HfTi3O8 [#10], (001)-plane biaxial strain: -1.5% by DFT-PBEsol → volume 10.7 A^3/atom
SnMgO2 [#99] by optB88-vdW → calculated E_g^dir 2.002 eV
WO3 (tungsten trioxide) [#221], cell parameters taken from ReO3 by DFT-PBEsol → ν_VRH 0.294, polycrystalline P-wave velocity 8.047 km/s, isotropic aggregate V_S 4.347 km/s, Debye temperature from elastic constants 608.8 K [measured: unstrained WO3 (phase not stated): Debye temperature = 380 K (1 to 55 K, calorimetric, heat capacity)]
wurtzite beryllium telluride [#186] by PBE+D2 → volume 22.2 A^3/atom
CaHgOS [#186], (0001)-plane biaxial strain: -0.8% by HSE06@PBE → calculated E_g^dir 1.747 eV
Ga2SeS, sheet, -1% biaxial strain in its plane by PBE+D3(BJ) (remark: doubtful) → ionization potential 6.12 eV
α-silicon nitride, under uniaxial strain of +1.2% in the [0001] direction by DFT-PBE → directional harmonic mean hole mass ⟨1/m_h*⟩⁻¹ 1.473 mₑ, energy difference ΔE with respect to the unstrained lattice 1.761 meV atom⁻¹, uniaxial normal stress (compression negative) 4.524 GPa
WMoS4 [P-6m2], -2% uniaxial strain along [11-20] by GFN1-xTB (tight binding) (remark: doubtful: it relaxed to a cell whose proportions differ from the given one's by over 8%) → CBM effective mass 0.91 mₑ
MnFeAl2 [#123], [100] axis strained by -1.5%, remaining dimensions unchanged by DFT-PBE → density of states within about 0.2 eV of the Fermi energy 0.778 states/eV per atom, average v_F 2.717 10⁵ m/s, spin polarisation near the Fermi level -59.98 %, largest on-site spin moment 2.189 μB
NbZr3O8 [#166], under 2.5 GPa by DFT-PBE → volume 10.9 A^3/atom
RbAlO2 (rubidium aluminate) [#227] by DFT-r2SCAN → CBM effective mass 0.40 mₑ
FePd2PtNi4 [P4mm], +2.25% uniaxial strain along [001] by DFT-PBE → calculated bandgap energy 0.00 eV
CaMgFeH6 [#216], under biaxial strain of +1.5% in the (110) plane, other dimensions fixed by DFT-PBEsol → energy difference ΔE with respect to the unstrained lattice 1.374 meV atom⁻¹, half-trace of the in-plane stress tensor (compression negative) 2.446 GPa
SrCaNi2O4 [#47] by PBE+U → largest on-site spin moment 1.750 μB
Pb2FeNbO6 [Pmm2], on the lattice of Ba2FeNbO6 by DFT-PBE → net magnetic moment μ 0.43 μB per atom
Ru3Cu4Al3 [#6], under 5 GPa by DFT (LDA) → volume 12.1 A^3/atom
CeAuSn [#186] by DFT-PBEsol → net magnetic moment μ 0.33 μB per atom
LaYAl2O6 [#44], (001)-plane biaxial strain: +1% by DFT-PBE → volume 11.0 A^3/atom
TlTi5Se8 [#12], under 2 GPa by DFT-PBE → longest Tl bond length in the first coordination shell 3.536 angstrom, ΔV/V -3.513 %
akimotoite (magnesium metasilicate), [0001] axis strained by +2%, remaining dimensions unchanged by DFT-PBEsol → lowest optical phonon frequency at Γ (imaginary shown as negative) 262.6 1/cm
Sb2VFeO6 [#146] by DFT-PBEsol (remark: not the ground state) → volume 12.3 A^3/atom
RuCo3Si8 [#166] by SevenNet-0 (machine-learned potential) (remark: without LO-TO splitting) → maximum zone-center phonon frequency (no LO-TO splitting) 376 1/cm
Li2TaNbO6 [#148], (0001)-plane biaxial strain: +2% by AM05 → directional harmonic mean hole mass ⟨1/m_h*⟩⁻¹ 1.942 mₑ
CuBSe2 [P3m1] by DFT-r2SCAN → calculated bandgap energy 0.00 eV
hcp Sc [P63/mmc] by SCAN → calculated bandgap energy 0.00 eV [measured: band gap = 0 eV (a metal, no gap)]
GeSc2Se2Te2, freestanding sheet by r²SCAN+rVV10 (remark: doubtful) → ionization potential 6.01 eV
BeCd3S2Se2 [#156] by PW91 → CBM effective mass 0.13 mₑ
phenacite-type germanium nitride, (0001)-plane biaxial strain: +1.5% by DFT-PBEsol → lowest optical phonon frequency at Γ (imaginary shown as negative) 105.4 1/cm, ε_∞ (isotropic average) 5.304
CuFeSeTe [#25], (001)-plane biaxial strain: +1.6% by rev-vdW-DF2 → volume 21.9 A^3/atom
SnSi3O8 [#5] by SevenNet-0 (machine-learned potential) → G_Hill 24.57 GPa, VRH-averaged elastic modulus E 43.54 GPa
CoPd [Cmmm] by DFT-PBEsol → volume 12.7 A^3/atom
diamond-cubic Ge [Fd-3m] by rev-vdW-DF2 → volume 24.2 A^3/atom [measured: volume = 22.64 Å³/atom (298 K, diffraction)]